First-principles data

Q: What does DFT (r2SCAN) give for monoclinic Ta8Nb2C5 (space group No. 12) (uniaxially strained by +4.5% along [100])?
A: The DOS within ~0.4 eV of EF is 0.322 states/eV per atom.

Task: estimate the DFT (r2SCAN) result for FeSn2 (space group Fmmm).
Answer: DOS within ~0.4 eV of EF 0.391 states/eV per atom and largest single-site spin moment (m_max) 2.450 μ_B
Experimentally, FeSn2 (I4/mcm) has an ordered moment of 1.7 μB (for Fe, at 5 K).

Task: estimate the DFT (PBEsol) result for monoclinic HfNbTi2O8 (space group No. 12) (remark: doubtful).
Answer: DOS within ~0.4 eV of EF 0.339 states/eV per atom and spin polarization near the Fermi level 30.18 %

Q: What does DFT (PBEsol) give for trigonal Nb5MoC3B3 (space group No. 156)?
A: The DOS within ~0.4 eV of EF is 0.444 states/eV per atom.

Task: estimate the vdW-DF2 result for trigonal SnZr2CGe2 (space group No. 156).
Answer: DOS within ~0.4 eV of EF 0.508 states/eV per atom

Task: estimate the DFT (PBEsol) result for monoclinic Mg10GeBi (space group No. 5).
Answer: DOS within ~0.4 eV of EF 0.429 states/eV per atom

Q: What does DFT (PBEsol) give for BiRuO3 (space group P4mm)?
A: The DOS within ~0.4 eV of EF is 0.549 states/eV per atom.

Q: What does LAK give for orthorhombic HfZr2N3 (space group No. 63) ((001) in-plane biaxial strain of -3%)?
A: The DOS within ~0.4 eV of EF is 0.277 states/eV per atom.

Q: What does DFT (r2SCAN) give for orthorhombic RhCo (space group No. 74) (remark: doubtful: a missing or small moment may come from starting with too little spin, or none)?
A: The DOS within ~0.4 eV of EF is 1.671 states/eV per atom.

Task: estimate the DFT (PBE) result for δ-MoN (space group P63mc) (+0.75% biaxial strain in the (0001) plane).
Answer: DOS within ~0.4 eV of EF 0.383 states/eV per atom

Q: What does DFT (PBE) give for tetragonal Sn3ZrPtS7 (space group No. 107) (in the Pb3ZrPtS7 lattice) (remark: doubtful)?
A: The DOS within ~0.4 eV of EF is 0.257 states/eV per atom.

Task: estimate the BLYP result for LaPd3N2I2 (space group Cc).
Answer: DOS within ~0.4 eV of EF 0.444 states/eV per atom

Task: estimate the DFT (PBE) result for cubic rhenium ditelluride (ReTe2) (space group No. 205) ((110) in-plane biaxial strain of -1.6%).
Answer: DOS within ~0.4 eV of EF 0.933 states/eV per atom, spin polarization near the Fermi level -28.44 %, largest single-site spin moment (m_max) 0.467 μ_B, E_strain 8.404 meV atom⁻¹ and average in-plane stress (tensile positive) -3.593 GPa

Task: estimate the r2SCAN+rVV10 result for orthorhombic Ta2NbC3 (space group No. 46).
Answer: DOS within ~0.4 eV of EF 0.499 states/eV per atom

Task: estimate the DFT (PBEsol) result for spinel LiTi2O4 (space group Fd-3m) (+0.75% biaxial strain in the (001) plane).
Answer: DOS within ~0.4 eV of EF 0.337 states/eV per atom, E_strain 0.630 meV atom⁻¹ and average in-plane stress (tensile positive) 1.525 GPa

Task: estimate the DFT (PBE) result for monoclinic Ni4GeSi3 (space group No. 4) (4 GPa).
Answer: DOS within ~0.4 eV of EF 0.305 states/eV per atom

Task: estimate the rev-vdW-DF2 result for Sr2Hf2Pb2Bi (space group Cc) (+3% shear strain between [001] and [010]).
Answer: DOS within ~0.4 eV of EF 0.721 states/eV per atom

Q: What does DFT (PBE) give for Sn2Ge3Si3 (space group Cm) (+2.4% uniaxial strain along [100])?
A: The DOS within ~0.4 eV of EF is 0.068 states/eV per atom.

Task: estimate the GFN1-xTB (tight binding) result for orthorhombic silicon carbide (SiC) (space group No. 25) ((100) in-plane biaxial strain of +1.5%).
Answer: DOS within ~0.4 eV of EF 0.242 states/eV per atom, E_strain 5.102 meV atom⁻¹ and average in-plane stress (tensile positive) 4.609 GPa

Q: What does DFT (PBEsol) give for pentlandite nonacobalt octasulfide?
A: The DOS within ~0.4 eV of EF is 0.397 states/eV per atom.

Q: What does DFT (LDA) give for tetragonal Al2Co (space group No. 123)?
A: The DOS within ~0.4 eV of EF is 0.433 states/eV per atom, the Hill shear modulus is 85.26 GPa, the Hill-averaged Young's modulus is 212.8 GPa, the max. Γ phonon freq. (computed cell) is 432.8 1/cm, the isotropic Poisson ratio (VRH) is 0.248 and the longitudinal sound speed in the polycrystalline material is 7.596 km s⁻¹.

Task: estimate the DFT (PBE) result for WMo2VS8 (space group P3m1) (-1.5% biaxial strain in the (0001) plane).
Answer: DOS within ~0.4 eV of EF 0.175 states/eV per atom, spin polarization near the Fermi level -14.27 % and largest single-site spin moment (m_max) 0.552 μ_B

Q: What does optB86b-vdW give for trigonal Hf5NbCN5 (space group No. 156) (16 GPa)?
A: The DOS within ~0.4 eV of EF is 0.286 states/eV per atom.

Q: What does DFT (PBEsol) give for hexagonal Pt3In2 (space group No. 194) (-2.25% uniaxial deformation along [0001], cell otherwise fixed) (remark: doubtful)?
A: The DOS within ~0.4 eV of EF is 0.199 states/eV per atom.